At the DFT-LDA level, ordered Nb0.75Ta0.25 [Fm-3m, #225] shows a D(E) averaged from about 0.2 eV below to about 0.2 eV above EF of 1.401 states/eV per atom and an average Fermi velocity of 5.442 10⁵ m/s.
According to SevenNet-l3i5 (machine-learned potential), 15R-SiC [R3m, #160] has a cell volume per atom of 10.5 Å³ per atom. Experiment gives SiC (P3m1) a volume of 10.35 Å³/atom (diffraction).
At the TASK level, Ba3Ga2O6 [I4/mmm, #139] shows an electron effective mass m* of 0.43 m₀.
According to HSE06+D3(BJ), Se2Br [C2/m, #12] has a calculated VBM–CBM gap of 1.25 eV.
According to PET-MAD-S 1.6 (machine-learned potential), Zr6Ga2P [P-62m] has a lowest zone-center optical phonon frequency (negative if imaginary) of 72.57 cm⁻¹.
At the GGA-PBEsol level, NaF3 [R-3m] shows a cell volume per atom of 11.7 Å³ per atom.
At the PET-OMAD-S (machine-learned potential) level, Hf2HgI2Br2 [C2/m, #12] shows a bulk modulus of 15 GPa.
At the MS0 level, NaAgF4 [I4/mcm, #140] shows a cell volume per atom of 13.3 Å³ per atom. When it is measured, the volume is 13.50 Å³/atom (diffraction).
At the SOGGA11 level, In3As2 [P-3m1, #164] shows a D(E) averaged from about 0.2 eV below to about 0.2 eV above EF of 0.328 states/eV per atom.
At the vdW-DF3-opt1 level, Ba2AgP [R-3m, #166] shows a hole effective mass mh* harmonically averaged over directions of 1.042 m₀.
According to DFT-LDA, Sc3In2YN6 [P2/m, #10] has a cell volume per atom of 11.8 Å³ per atom.
According to r2SCAN meta-GGA, Ca2Ni3 [P-3m1, #164] has a cell volume per atom of 22.2 Å³ per atom.
At the PET-OMAD-S (machine-learned potential) level, ordered PbS0.5Se0.25Te0.25 [Cm, #8] shows a lowest zone-center optical phonon frequency (negative if imaginary) of 28.59 cm⁻¹.
At the TASK level, ordered Fr3SeI0.5Br0.5 [P-6m2, #187] (-1% biaxial strain in the (0001) plane) shows a calculated VBM–CBM gap of 3.84 eV.
At the HSE12s level, Y2ZrInN [P4/mmm] shows a calculated VBM–CBM gap of 0.00 eV.
According to HSE06 hybrid DFT, BaSr2NiS4 [C2/c] (remark: not the ground state) has a calculated VBM–CBM gap of 1.89 eV.
At the rSCAN level, MoGe [P4/nmm, #129] shows a D(E) averaged from about 0.2 eV below to about 0.2 eV above EF of 0.294 states/eV per atom and an average Fermi velocity of 4.350 10⁵ m/s.
At the DFT-LDA level, HfTiSi2S8 [I-4m2] shows a hole effective mass mh* harmonically averaged over directions of 0.973 m₀.
At the HISS level, SrAuSn [P4/nmm, #129] shows a cell volume per atom of 28.4 Å³ per atom. Experimentally, SrAuSn (Pnma) has a volume of 25.91 Å³/atom (diffraction).
At the GGA-PBEsol level, SrZn2TeO6 [R-3, #148] (remark: doubtful) shows a hole effective mass mh* harmonically averaged over directions of 2.109 m₀.
At the GGA-PBEsol level, Na2AcScSe4 [P2/m, #10] shows a cell volume per atom of 26.2 Å³ per atom.
According to r2SCAN meta-GGA, CdSc2O4 [P-42m, #111] has a calculated VBM–CBM gap of 3.19 eV.
At the r2SCAN meta-GGA level, ordered GeS0.25Se0.5Te0.25 [R3m, #160] shows a cell volume per atom of 24.2 Å³ per atom.
At the r2SCAN+D3(BJ) level, YSF [Pnma] (-3% biaxial strain in the (001) plane) shows a cell volume per atom of 19.3 Å³ per atom. In experiments on unstrained YSF (P63/mmc), the volume is 19.75 Å³/atom (diffraction).